Calculated properties

Crystal  Space group  Case  Method  Remark  Result  observed
C49 ZrSi2  -  V_Si (q = 0) (next to 2 Si and 6 Zr), 30-atom cell, Si-rich  WC  doubtful: it includes the strain energy of another functional's geometry  defect formation energy 1.48 eV  -
GaAl2N3  P3m1  (11-20) surface plane, 6.2 Å film  HSE06@PBE  -  calculated smallest direct gap 3.435 eV  GaAl2N3 (alloy, P63mc): band gap 4.87 eV (film, optical transmittance and reflectance)
MoSeTe  P-6m2  V_Mo (q = 0) (next to 6 Se), 24-atom cell, from the pure elements  DFT (LDA)  doubtful  defect formation energy 5.27 eV  -
Mg3CdH6F2  Amm2  -  DFT-PBEsol  -  volume 10.9 Å³ per atom  -
HfSiN2O  Cc  -  DFT (LDA)  -  mean distance from Hf to its 4 nearest neighbours 2.036 Å  -
rock salt NaF  Fm-3m  (001) surface plane, 11.4 Å film  RPBE  -  ionization potential 6.46 eV  -
Pb2Si2Ge3C  Fmm2  -  MACE-MPA-0 (machine-learned potential)  -  bulk modulus 51 GPa  -
SnSiGe2  P1  -  PBE0  -  calculated widest gap near the Fermi level 0.919 eV; calculated gap between filled and empty levels 0.919 eV  -